Calculated properties

Experimentally, Zn2GeO4 (R-3) has a band gap of 4.4 eV (powder, diffuse reflectance). orthorhombic Zn<sub>2</sub>GeO<sub>4</sub> (space group Cmc2<sub>1</sub>) was studied in hybrid DFT (HSE06), where its calculated band gap equals 3.27 eV.
Within r2SCAN+D3(BJ)-ATM, rhombohedral ZnGa<sub>4</sub>P<sub>4</sub>S (space group R3m) (+1.5% biaxial strain parallel to (11-20)) is found to have a calculated band gap of 1.70 eV.
Within HISS, tetragonal Ti<sub>4</sub>Mo<sub>4</sub>C<sub>3</sub>N (space group I4mm) is found to have a calculated band gap of 0.00 eV.
trigonal MgYIr<sub>2</sub>Ga<sub>2</sub> (space group P-3m1) was studied in LDA+SOC, where its calculated band gap equals 0.00 eV.
cubic BaCaGe<sub>2</sub>O<sub>6</sub> (space group Fm-3m) (lattice fixed to that of BaSrGe<sub>2</sub>O<sub>6</sub>) was studied in HSE12, where its calculated band gap equals 2.15 eV.
tetragonal AlBN<sub>2</sub> (space group P-4m2) (at p = 4 GPa) was studied in DD-RSH-CAM, where its calculated band gap equals 4.76 eV.
AgCd2Ga (space group R3m) was studied in DFT (r2SCAN), where its calculated band gap equals 0.00 eV.
Within DD-r2SCANH, monoclinic La<sub>4</sub>S<sub>4</sub>TeSe (space group C2/m) is found to have a calculated band gap of 3.42 eV.
Measurements on unstrained Cu2CdSiS4 (orthorhombic, Pmn21) find a band gap of 2.45 eV. Within GW (G0W0@r2SCAN), Cu2CdSiS4 (space group Pmn21) (+0.75% uniaxial strain along [010]) (remark: doubtful: the differences between the cells may be largely numerical noise or rounding) is found to have a calculated band gap of 1.91 eV.
Ga7P2As4Sb (space group R3m) was studied in hybrid DFT (HSE06), where its calculated band gap equals 0.59 eV.
triclinic KAgCdSeS (space group P-1) was studied in hybrid DFT (HSE06), where its calculated band gap equals 2.68 eV.
Within DFT (r2SCAN), tetragonal Nb<sub>2</sub>NiAl<sub>8</sub> (space group P4/mmm) is found to have a calculated band gap of 0.00 eV.
Within HSE06+D3(BJ), trigonal ZrSn<sub>2</sub>Se<sub>4</sub>Te<sub>2</sub> (space group P3m1) is found to have a calculated band gap of 0.00 eV.
tetragonal AlB<sub>2</sub>N<sub>3</sub> (space group I-4m2) (at p = 3 GPa) was studied in PBEsol0, where its calculated band gap equals 5.20 eV.
Pb3PtS7Te (space group R3m) (on the lattice of Sn3PtS7Te) was studied in r2SCAN+rVV10, where its calculated band gap equals 0.00 eV.
orthorhombic CaZn<sub>2</sub>GaAl (space group Imm2) (lattice fixed to that of LaZn<sub>2</sub>GaAl) was studied in HSE12+SOC, where its calculated band gap equals 0.00 eV.
Within r2SCAN+rVV10, cubic MnRuNiAl (space group F-43m) (uniaxially strained by +2.25% along [001], zero transverse strain) is found to have a calculated band gap of 0.00 eV.
monoclinic Na<sub>5</sub>BiF<sub>8</sub> (space group C2/m) was studied in hybrid DFT (HSE06), where its calculated band gap equals 6.33 eV.
Within HSE12s, Al5N2P2Sb (space group R3m) (+2.25% uniaxial strain along [11-20]) is found to have a calculated band gap of 0.00 eV.
Cd2Mg2SeTe3 (space group P3m1) (+4.5% shear strain between [1-100] and [11-20]) was studied in DFT-PBEsol, where its calculated band gap equals 1.06 eV.
HfPd2Cu (space group I4/mmm) was studied in HISS+SOC, where its calculated band gap equals 0.00 eV.
trigonal AgSnGaF<sub>6</sub> (space group P3) (+1.5% biaxial strain parallel to (0001)) was studied in RS-DDH, where its calculated band gap equals 6.39 eV.
Within HSE06+D3(BJ), trigonal GeSnS<sub>2</sub>Te<sub>2</sub> (space group P3m1) (lattice fixed to that of TiSnS<sub>2</sub>Te<sub>2</sub>) is found to have a calculated band gap of 0.00 eV.
hexagonal Al<sub>2</sub>C (space group P6<sub>3</sub>/mmc) was studied in HSE06+D3(BJ), where its calculated band gap equals 0.38 eV.
In the lab, Ru2Si3 (orthorhombic, Pbcn) shows a band gap of 1.08 eV (resistivity vs temperature). hexagonal Ru<sub>2</sub>Si<sub>3</sub> (space group P6<sub>3</sub>/mmc) was studied in rMS-RPBEl, where its calculated band gap equals 0.00 eV.
Experiment gives Al0.75Ga0.25N (alloy, wurtzite, P63mc) a band gap of 5.25 eV (film, 300 K, deep-UV photoluminescence). Within GLLB-SC, orthorhombic GaAl<sub>3</sub>N<sub>4</sub> (space group Amm2) (-0.5% biaxial strain parallel to (001)) is found to have a calculated band gap of 5.31 eV.
trigonal BaMgHg<sub>2</sub>Al<sub>2</sub> (space group P-3m1) (lattice fixed to that of BaMgAu<sub>2</sub>Al<sub>2</sub>) was studied in r2SCAN-L, where its calculated band gap equals 0.00 eV.
rhombohedral SrTiCl<sub>6</sub> (space group R-3m) was studied in hybrid DFT (HSE06), where its calculated band gap equals 3.37 eV.
Within hybrid DFT (HSE06), trigonal Cd<sub>5</sub>HgSe<sub>4</sub>Te<sub>2</sub> (space group P3m1) is found to have a calculated band gap of 0.58 eV.
When unstrained W2B (I4/mcm) is measured, the band gap is 0 eV (a metal, no gap). tetragonal W<sub>2</sub>B (space group I4/mcm) (+1.5% biaxial (110) strain at constant perpendicular cell length) was studied in DFT-PBEsol, where its calculated band gap equals 0.00 eV.
Within DFT (r2SCAN), cubic MgZnIn<sub>4</sub>O<sub>8</sub> (space group F-43m) (uniaxially strained by -2.25% along [111], zero transverse strain) is found to have a calculated band gap of 2.30 eV.
CaCuSi2 (space group P63/mmc) was studied in r2SCAN+rVV10, where its calculated band gap equals 0.00 eV.